First-principles data

Calculations on CuZnSn2O6 in R3 with AM05 yield a net magnetic moment of 0.10 μB/atom.
Calculations on KRb3BrCl3F4 in Amm2 with SevenNet-l3i5 (machine-learned potential) yield a volume of 26.5 Å³/atom.
With r²SCAN+rVV10, we obtain for BaSeBr in Immm (on the lattice of BaSeI) a theoretical smallest direct gap of 2.294 eV.
Calculations on Zr2Co2Au in Immm with AM05 yield a net magnetic moment of 0.09 μB/atom.
With r2SCAN meta-GGA, we obtain for Hf₃SSe₂Te₃ in P3m1 (remark: doubtful: it includes the strain energy of another functional's geometry) a formation energy of -1.31 eV/atom.
With HSE06 hybrid DFT, we obtain for β-trisilicon tetranitride in P6₃/m (-2.25% uniaxial strain along [11-20]) a theoretical smallest direct gap of 5.965 eV. Experimentally, unstrained Si3N4 (Fd-3m) has a band gap of 4.85 eV (powder, soft X-ray emission and absorption).
Calculations on YIn3GaN5 in R3m (on the lattice of ScIn3GaN5) with HSE06 hybrid DFT yield a lowest optical phonon at the zone centre (negative if imaginary) of 33.79 cm⁻¹.
With r²SCAN+D3(BJ), we obtain for tetraiodosilane (SiI₄) in I4̄2m a theoretical smallest direct gap of 2.988 eV.
With DFT (PBEsol), we obtain for PbB2Se2S2 in C2 (remark: doubtful) a hole mass (harmonic mean over directions) of 0.500 m_e.
With DFT-LDA, we obtain for intermetallic SrRuGa in P4/nmm a volume of 22.2 Å³/atom.
Calculations on rock-salt magnesium selenide in Fm3̄m (-2% biaxial strain in the (001) plane) with DFT (PBEsol) yield an energy relative to the unstrained cell of 8.812 meV/atom and a mean in-plane stress, positive in tension of -3.271 GPa.
With DFT (PBEsol), we obtain for sodium palladium sulfide (Na₂PdS₂) in Immm a lowest optical phonon at the zone centre (negative if imaginary) of 99.21 cm⁻¹.
With vdW-DF3-opt1, we obtain for intermetallic LaAgPdAu in Pmmm a density of states within about 0.2 eV of the Fermi level of 0.453 states/eV per atom and a mean Fermi velocity of 6.070 10⁵ m/s.
With r2SCAN meta-GGA, we obtain for potassium silver tin chloride (KAgSnCl₆) in P312 a lowest optical phonon at the zone centre (negative if imaginary) of 17.15 cm⁻¹.
Calculations on ordered GeS₀.₂Se₀.₆Te₀.₂ in R3m (+1% biaxial strain in the (0001) plane, other dimensions held) with PET-OMAD-S (machine-learned potential) yield a lowest optical phonon at the zone centre (negative if imaginary) of 40.23 cm⁻¹.
Calculations on Sc₂Sr₃O₅Te in P4/mmm with DFT (PBEsol) yield a mean electron effective mass of 0.46 m_e.